Task: estimate the GGA-PBEsol result for a 2D form of Bi₂InSbTe₆.
Answer: unit-cell edge length a 4.286 Å, cell parameter along the b axis 7.428 Å and geometric thickness (center to center of the outermost atoms) 7.367 Å

Task: estimate the r²SCAN result for Si4C3Ge (Amm2).
Answer: unit-cell edge length a 3.198 Å, cell parameter along the b axis 6.667 Å and unit-cell edge length c 9.454 Å

Task: estimate the GGA-PBE result for a substitutional Si impurity at the Al site in CsCl-type FeAl (1 out of 16).
Answer: unit-cell edge length a 2.876 Å, avg. dopant–NN distance (8 neighbors) 2.397 Å and atomic volume change ΔΩ/Ω0 -0.655 %

Q: What does r²SCAN give for anti-CdI2-type Ag₂O?
A: The unit-cell edge length a is 3.179 Å, the unit-cell edge length c is 4.881 Å, the density is 9.007 g/cm^3, the average nearest-neighbor distance is 2.314 Å and the average distance from O to its 6 nearest neighbors is 2.314 Å.
In the lab, it shows a = 3.072, c = 4.941 Å (anti-CdI2 type, high-temperature/high-pressure form). In the lab, Ag2O (cubic, Pn-3m) shows a density of 7.143 g/cm³ (289.8 K).

Q: What does GGA-PBEsol give for Br substituting for Te in Sc6NiTe2 (P31m) (1 in 6)?
A: The unit-cell edge length a is 7.688 Å, the unit-cell edge length c is 3.643 Å, the avg. dopant–NN distance (9 neighbors) is 2.981 Å and the atomic volume change ΔΩ/Ω0 is -0.990 %.

Q: What does GGA-PBEsol give for trigonal ordered Hg₀.₅Zn₀.₅S₀.₅Se₀.₅ (P3m1)?
A: The unit-cell edge length a is 4.023 Å and the unit-cell edge length c is 6.788 Å.

Task: estimate the r²SCAN result for a substitutional Si impurity at the N site (next to 4 In and 2 Y) in cubic YIn₃N₄ (Pm3̄m) (1 out of 16).
Answer: unit-cell edge length a 4.807 Å, avg. dopant–NN distance (6 neighbors) 2.574 Å and atomic volume change ΔΩ/Ω0 4.837 %

Task: estimate the PBE+D3(BJ) result for monoclinic YCl₃ (C2/m).
Answer: unit-cell edge length a 6.861 Å, cell parameter along the b axis 11.83 Å, unit-cell edge length c 6.379 Å, density 2.681 g/cm^3, average nearest-neighbor distance 2.643 Å and conventional-cell β 110.9 deg
As measured, it has a = 6.92, b = 11.94, c = 6.44 Å (diffraction, on the paper's own axes) and a density of 2.67 g/cm³.

Q: What does GGA-PBEsol give for a substitutional Ge impurity at the Si site (site 3 of 5) in monoclinic PbSi₅C₆ (Cm) (1 out of 10)?
A: The unit-cell edge length a is 16.65 Å, the cell parameter along the b axis is 3.191 Å, the unit-cell edge length c is 5.544 Å, the avg. dopant–NN distance (4 neighbors) is 2.005 Å and the atomic volume change ΔΩ/Ω0 is 1.044 %.

Task: estimate the GGA-PBEsol result for Pd substituting for Co (site 1 of 2) in LiCo2 (P63/mmc) (1 in 24).
Answer: unit-cell edge length a 4.661 Å, unit-cell edge length c 7.684 Å, avg. dopant–NN distance (6 neighbors) 2.462 Å and atomic volume change ΔΩ/Ω0 1.449 %

Task: estimate the GGA-PBEsol result for trigonal ordered GaP₀.₅As₀.₅ (P3m1).
Answer: unit-cell edge length a 3.909 Å and unit-cell edge length c 19.36 Å

Task: estimate the GGA-PBEsol result for cubic MnAu (Pm3̄m) (remark: not the ground state).
Answer: unit-cell edge length a 3.155 Å
Experimentally, it has a = 3.255 Å (β, CsCl type).

Q: What does GGA-PBE give for a substitutional B impurity at the C site in triclinic Zr₃CN₂ (P1̄) (1 out of 4)?
A: The unit-cell edge length a is 3.288 Å, the cell parameter along the b axis is 5.701 Å, the unit-cell edge length c is 8.690 Å, the avg. dopant–NN distance (6 neighbors) is 2.336 Å and the atomic volume change ΔΩ/Ω0 is 0.963 %.

Q: What does r²SCAN give for orthorhombic Sr₂Cu₆P₅ (Fmmm)?
A: The unit-cell edge length a is 5.784 Å, the cell parameter along the b axis is 5.787 Å and the unit-cell edge length c is 24.54 Å.

Task: estimate the r²SCAN result for a substitutional Ga impurity at the Zn site in tetragonal Cu₂ZnSiSe₄ (I4̄) (1 out of 4).
Answer: unit-cell edge length a 5.569 Å, unit-cell edge length c 11.06 Å, avg. dopant–NN distance (4 neighbors) 2.558 Å and atomic volume change ΔΩ/Ω0 1.416 %

Q: What does GGA-PBEsol give for a substitutional Co impurity at the Fe site in monoclinic NaFeO₂ (C2/m) (1 out of 8)?
A: The unit-cell edge length a is 5.269 Å, the cell parameter along the b axis is 2.950 Å, the unit-cell edge length c is 5.575 Å, the avg. dopant–NN distance (6 neighbors) is 1.949 Å and the atomic volume change ΔΩ/Ω0 is -0.857 %.

Task: estimate the GGA-PBEsol result for monoclinic MgAl₄ (C2/m).
Answer: unit-cell edge length a 9.653 Å, cell parameter along the b axis 2.870 Å, unit-cell edge length c 7.137 Å, density 2.544 g/cm^3, average nearest-neighbor distance 2.852 Å and conventional-cell β 119.2 deg

Task: estimate the GGA-PBE result for monoclinic ordered Ga₀.₂Al₀.₈As (Cm).
Answer: unit-cell edge length a 7.027 Å, cell parameter along the b axis 4.057 Å and unit-cell edge length c 16.72 Å

Q: What does GGA-PBE give for B2 ScRu (Pm3̄m)?
A: The unit-cell edge length a is 3.213 Å, the density is 7.309 g/cm^3, the average nearest-neighbor distance is 2.783 Å and the minimum interatomic distance is 2.783 Å.
As measured, ScRu (Pm-3m) has a = 3.203 Å (diffraction) and a density of 7.4 g/cm³ (B2).

Task: estimate the GGA-PBE result for a substitutional B impurity at the Si site in hexagonal SiO₂ (P6₃22) (1 out of 12).
Answer: unit-cell edge length a 5.045 Å, unit-cell edge length c 8.535 Å, avg. dopant–NN distance (4 neighbors) 1.460 Å and atomic volume change ΔΩ/Ω0 -3.610 %

Q: What does GGA-PBE give for monoclinic VCrPt₄ (C2/m) (remark: not the ground state)?
A: The unit-cell edge length a is 9.213 Å, the cell parameter along the b axis is 2.747 Å, the unit-cell edge length c is 7.607 Å, the density is 16.73 g/cm^3, the average nearest-neighbor distance is 2.694 Å and the conventional-cell β is 114.4 deg.

Q: What does GGA-PBEsol give for orthorhombic AuCuSn₂ (Imm2)?
A: The unit-cell edge length a is 4.271 Å, the cell parameter along the b axis is 10.49 Å, the unit-cell edge length c is 7.299 Å, the density is 10.11 g/cm^3, the average nearest-neighbor distance is 2.641 Å and the minimum interatomic distance is 2.473 Å.

Task: estimate the GGA-PBE result for orthorhombic Mg₁₄HfSn (Amm2).
Answer: unit-cell edge length a 10.36 Å, cell parameter along the b axis 6.230 Å and unit-cell edge length c 11.19 Å

Task: estimate the GGA-PBE result for Te substituting for Se (site 2 of 2) in KSbSe2 (P2/c) (1 in 16).
Answer: unit-cell edge length a 6.677 Å, cell parameter along the b axis 6.692 Å, unit-cell edge length c 13.57 Å, average nearest-neighbor distance at the doped site 2.823 Å and atomic volume change ΔΩ/Ω0 1.324 %

Task: estimate the r²SCAN result for tetragonal In₂AlSb₃ (I4̄m2).
Answer: unit-cell edge length a 4.546 Å and unit-cell edge length c 19.27 Å

Q: What does GGA-PBE give for Ta substituting for Zr (4-fold site) in Zr3GeO8 (I-42m) (1 in 6)?
A: The unit-cell edge length a is 5.041 Å, the unit-cell edge length c is 10.57 Å, the avg. dopant–NN distance (4 neighbors) is 1.975 Å and the atomic volume change ΔΩ/Ω0 is -0.485 %.

Task: estimate the GGA-PBE result for B substituting for C in HfTaC2 (R-3m) (1 in 14).
Answer: unit-cell edge length a 3.224 Å, unit-cell edge length c 15.87 Å, avg. dopant–NN distance (6 neighbors) 2.303 Å and atomic volume change ΔΩ/Ω0 0.654 %

Task: estimate the r²SCAN result for a substitutional O impurity at the N site (next to 1 C, 3 Hf, 1 N and 3 Zr) in trigonal HfZr₃CN₃ (P3m1) (16.7% O substitution).
Answer: unit-cell edge length a 3.195 Å, unit-cell edge length c 11.05 Å, avg. dopant–NN distance (8 neighbors) 2.469 Å and atomic volume change ΔΩ/Ω0 0.237 %

Q: What does GGA-PBEsol give for Si substituting for P (4-fold site) in AlB2P2As (Cm) (under +3% of biaxial strain in the (10-10) plane (on the ordered crystal's own axes), 1 in 8)?
A: The unit-cell edge length a is 5.737 Å, the cell parameter along the b axis is 3.445 Å, the unit-cell edge length c is 9.250 Å, the avg. dopant–NN distance (4 neighbors) is 2.069 Å and the atomic volume change ΔΩ/Ω0 is 0.994 %.

Q: What does GGA-PBEsol give for a substitutional C impurity at the N site (next to 1 Al and 3 B) in trigonal AlBN₂ (P3m1) (5.56% C-doped, under -1% (0001) epitaxial strain)?
A: The unit-cell edge length a is 2.823 Å, the unit-cell edge length c is 4.710 Å, the avg. dopant–NN distance (4 neighbors) is 1.772 Å and the atomic volume change ΔΩ/Ω0 is 0.597 %.

Task: estimate the GGA-PBE result for a substitutional Ga impurity at the Si site in trigonal Ge₆SiC (P3m1) (1 out of 4).
Answer: unit-cell edge length a 3.853 Å, unit-cell edge length c 12.78 Å, avg. dopant–NN distance (4 neighbors) 2.405 Å and atomic volume change ΔΩ/Ω0 0.421 %

Q: What does GGA-PBEsol give for Ge substituting for Al in Ti3AlC (Pm-3m) (1 in 8)?
A: The unit-cell edge length a is 4.136 Å, the avg. dopant–NN distance (12 neighbors) is 2.899 Å and the atomic volume change ΔΩ/Ω0 is -0.347 %.